First-principles data

With vdW-DF2, we obtain for tetragonal MnAg2SiS4 [I-42m, #121] (magnetic ordering: UUD) a maximum local spin moment of 4.217 μ_B and an energy relative to the solution from a ferromagnetic initial guess of -9.640 meV per Mn atom.
Calculations on cubic Mg3Cu3P4 (magnesium copper phosphide) [P-43m, #215] (in the unit cell of Mg3Cu3As4) with DFT (LDA) yield an average DOS within approximately ±0.2 eV of the Fermi level of 0.515 states/eV per atom.
Calculations on hexagonal Ba2PtIrSb2 (barium platinum iridium antimonide) [P-6m2, #187] with DFT-r2SCAN yield an average volume per atom of 29.6 Å³ per atom.
Calculations on rhombohedral Nb2Ru5 intermetallic [R-3m, #166] with r2SCAN+SOC yield a computed VBM–CBM gap of 0.00 eV.
Calculations on orthorhombic Sm2YMn4Sn4 intermetallic [Immm, #71] with DFT-PBEsol yield a magnetic moment per atom of 2.27 Bohr magnetons per atom.
With MS0, we obtain for rhombohedral AlYCO [R-3m, #166] (uniaxial strain ∥ [11-20]: -0.8%) a harmonic mean of the directional hole effective masses of 0.416 m_e.
With DFT-r2SCAN, we obtain for orthorhombic Fe2AlB2 (iron aluminum boride) [Cmmm, #65] ([100], [001] shear strain component = +3.6%) (remark: doubtful) an elastic strain energy of 6.722 meV per atom and a shearing stress (τ) of 6.595 GPa.
With PET-OMat-S (machine-learned potential), we obtain for AsS2 [P-3m1] (remark: doubtful: it includes the strain energy of another functional's geometry) a ΔE relative to C2/m of 82.44 meV per atom.
With DFT-PBEsol, we obtain for monoclinic Ca2IrGaO6 (calcium iridium gallium oxide) [C2/m, #12] an average DOS within approximately ±0.2 eV of the Fermi level of 0.551 states/eV per atom, a spin polarisation near the Fermi level of -33.70 % and a maximum local spin moment of 0.867 μ_B.
Calculations on tetragonal Fe5Pt3 intermetallic [I4/mmm, #139] with PBEsol+SOC yield an average DOS within approximately ±0.2 eV of the Fermi level of 0.964 states/eV per atom, a maximum local spin moment of 2.791 μ_B and a maximum magnitude of the site-projected orbital moment of 0.087 μ_B.
Calculations on trigonal Nb2Co4Al3 intermetallic [P-3m1, #164] with r2SCAN+rVV10 yield a magnetic moment per atom of 0.60 Bohr magnetons per atom.
Calculations on orthorhombic ordered MgSb0.5As1.5 [Cmc2_1, #36] (at a pressure of 1.5 GPa) with DFT-HSE06 yield a lattice parameter along the a axis of 12.76 Å, a unit-cell parameter b of 7.305 Å, a cell parameter along the c axis of 6.887 Å, a D_calc of 4.089 g/cm³, an avg. NN distance rNN of 2.556 Å and a d_min(Sb–first shell) of 2.525 Å.
Calculations on wurtzite InAs (uniaxial strain ∥ [0001]: +3%) with DFT-PBEsol yield an elastic strain energy of 7.029 meV per atom and a uniaxial stress (tension positive) of 2.832 GPa.
Calculations on triclinic C20H10N4Se2 [P-1, #2] with HSE06+D3(BJ) yield a computed VBM–CBM gap of 0.00 eV.
With DFT-r2SCAN, we obtain for tetragonal Ta8N (tantalum nitride) [P4_2/mnm, #136] a stiffness matrix element C33 of 320.7 GPa, a stiffness matrix element C44 of 90.06 GPa, a Poisson's ratio from the Hill-averaged bulk and shear moduli of 0.337, a longitudinal acoustic velocity (polycrystalline average) of 4.545 km/s, a shear sound speed (polycrystalline) of 2.251 km/s and a Debye temperature ΘD from the average sound velocity of 294.8 K.
Calculations on orthorhombic CuNiO2 (copper nickel oxide) [Pmmm, #47] (uniaxial strain ∥ [010]: +1%) with DFT-PBEsol yield an average volume per atom of 10.1 Å³ per atom.
With DFT-PBEsol, we obtain for RbMgSb [P4/nmm] (remark: without LO-TO splitting) a highest phonon wavenumber at q = 0 (without LO–TO splitting) of 259 cm⁻¹.
Calculations on monoclinic Rb2LaInO4 (rubidium lanthanum indium oxide) [P2/m, #10] (in the unit cell of Rb2LaYO4) with DFT-r2SCAN yield a computed VBM–CBM gap of 2.24 eV.
When unstrained FeB (Pnma) is measured, the volume is 8.23 Å³/atom (300 K, diffraction). Calculations on hexagonal FeB (iron boride) [P-6m2, #187] (uniaxial strain ∥ [1-100]: -0.75%) with DFT (LDA) yield an average volume per atom of 7.8 Å³ per atom.
Calculations on monoclinic ZrTaW2C4 (zirconium tantalum tungsten carbide) [C2/m, #12] with MACE-MPA-0 (machine-learned potential) yield an E_f of -0.35 eV atom⁻¹.
Calculations on monoclinic Pt2Cu3Au3 intermetallic [Pm, #6] (Pm atomic arrangement with 43% mixed pairs) with DFT-r2SCAN yield a D_calc of 16.34 g/cm³, an avg. NN distance rNN of 2.637 Å, a lattice parameter along the a axis of 4.801 Å, a unit-cell parameter b of 2.789 Å, a cell parameter along the c axis of 9.043 Å and a lattice angle β of the conventional cell of 100.5 degrees.
With MACE-MPA-0 (machine-learned potential), we obtain for AgPSe [Pnma] (-0.8% biaxial strain in the (001) plane) an elastic strain energy of 0.430 meV per atom and an average in-plane normal stress (+ tensile, − compressive) of -0.382 GPa.
Calculations on rhombohedral Cr2V3C2N3 [R3m, #160] with DFT (LDA) yield a magnetic moment per atom of 0.43 Bohr magnetons per atom.
In the lab, GeSe2 (amorphous) shows an optical gap of 2.18 eV (298 K, Tauc gap). Calculations on tetragonal GeSe2 [P4_12_12, #92] with GW (G₀W₀@HSE06) yield a computed VBM–CBM gap of 2.52 eV.